Computed values

formula	symmetry	functional	V/N [Å^3/atom]	experiment
CsKNaH3	P21/m	r2SCAN	22.2	-
CaNi<sub>2</sub>Sb<sub>2</sub>	I4/mmm	r2SCAN	20.2	-
Ba3In7Sn4	C2/m	r2SCAN	31.1	-
TiRu<sub>4</sub>Sn<sub>3</sub>	I4/mmm	r2SCAN	15.8	-
Eu<sub>2</sub>ScSbO<sub>6</sub>	Fm-3m	r2SCAN	13.1	-
CaNiSn	P2<sub>1</sub>/c	r2SCAN	22.4	-
ScNiPdSn	F-43m	r2SCAN	16.3	-
Ti<sub>2</sub>TeSe<sub>6</sub>	C2/m	r2SCAN+rVV10	24.7	-
K<sub>2</sub>YbCdAs<sub>2</sub>	P-4m2	r2SCAN+rVV10	28.8	-
TaNbSi2Sb2	P4mm	r2SCAN	18.2	-
Ca3Mg5	Cmmm	r2SCAN	29.1	-
SrMg<sub>2</sub>Ag<sub>4</sub>	I4/mmm	r2SCAN	21.3	-
Pd<sub>6</sub>CuAl	P4/mmm	r2SCAN	14.3	-
C<sub>6</sub>H<sub>10</sub>N<sub>2</sub>Na<sub>2</sub>O<sub>10</sub>S<sub>2</sub>Zn	P2<sub>1</sub>/c	r2SCAN+rVV10	10.1	volume 10.51 Å³/atom (296 K, diffraction)
NbNiRh2	P4/mmm	r2SCAN	13.8	-
Mg<sub>5</sub>Ag<sub>2</sub>	Ibam	r2SCAN	20.2	-
MgHf2C	R-3m	r2SCAN	18.0	-
GaSnO<sub>2</sub>	R-3m	r2SCAN	13.3	-
Cu<sub>2</sub>NiGeTe<sub>4</sub>	I-42m	r2SCAN+rVV10	25.4	-
Ag<sub>7</sub>Te	Fm-3m	r2SCAN	18.8	-
AcScO2S	P4mm	r2SCAN	19.3	-
CeBeSc<sub>2</sub>N<sub>4</sub>	Cmcm	r2SCAN	11.3	-
Ca<sub>2</sub>ZnAl	P4/mmm	r2SCAN	25.0	-
MgGeO<sub>3</sub>	Pmma	r2SCAN	11.4	MgGeO3 (C2/c): volume 10.88 Å³/atom (293 K, diffraction)
TlCdSnCl<sub>5</sub>	C2/c	r2SCAN+rVV10	30.8	-
RaFe<sub>2</sub>AmO<sub>5</sub>	P4/nmm	r2SCAN+U	13.9	-
In<sub>4</sub>BiTe<sub>2</sub>	I4<sub>1</sub>/amd	r2SCAN+rVV10	32.4	-
RbPdI<sub>2</sub>Br<sub>6</sub>	P1	r2SCAN+rVV10	36.4	-
ZrNiBN	P4/nmm	r2SCAN	10.2	-
Sr<sub>2</sub>Ir<sub>4</sub>GaSn<sub>3</sub>	P-4m2	r2SCAN	21.5	-
Ru<sub>2</sub>TaIn	P4/mmm	r2SCAN	16.1	-
Li<sub>4</sub>Sr<sub>2</sub>PbSn	Pmm2	r2SCAN	26.5	-